Computed values

Crystal, Space group, Method, Remark, ΔHf [eV/atom], experimental value
MoSi, Cmmm, DFT-PBEsol, doubtful: it includes the strain energy of another functional's geometry, -0.10, -
cubic lanthanum scandate, -, DFT-PBE, -, -3.31, -
LiPSe2, C2/m, MACE-MPA-0 (machine-learned potential), -, -0.51, -
ordered Sn0.125Ge0.125Si0.75, R3m, PET-MAD-S 1.6 (machine-learned potential), -, 0.07, -
YAg, Cmcm, TPSS, doubtful: it includes the strain energy of another functional's geometry, -0.28, YAg (Pm-3m): formation enthalpy = -0.278 eV/atom
Zr2PbSrO6, Pmm2, SevenNet-0 (machine-learned potential), -, -2.85, -
ordered Sc0.5In0.5N, P4/mmm, DFT-r2SCAN, -, -1.03, -
ordered W0.5Mo0.5N, P3m1, WC, -, -0.46, -
ordered GeHf0.5Ti0.5O3, Amm2, MACE-MPA-0 (machine-learned potential), -, -2.43, -
Er2CoAl3, P63/mmc, DFT-PBE, -, -0.49, -
Nb2TaC3, P-3m1, AM05, doubtful: it includes the strain energy of another functional's geometry, -0.63, -
Sn2Ge5Se7, C2/m, WC, -, -0.33, -
TiC2O6, C222, DFT-PBE, -, -1.53, -
NaCl-type cadmium sulfide, -, r2SCAN+rVV10, -, -0.77, "CdS (α (hexagonal), P63mc): formation enthalpy = -162 kJ/mol (298 K)"
ordered W0.5Mo0.5Te2, Cm, DFT (LDA), doubtful: it includes the strain energy of another functional's geometry, -0.13, -
Ta5W3, Cmm2, PET-OMat-S (machine-learned potential), -, -0.03, -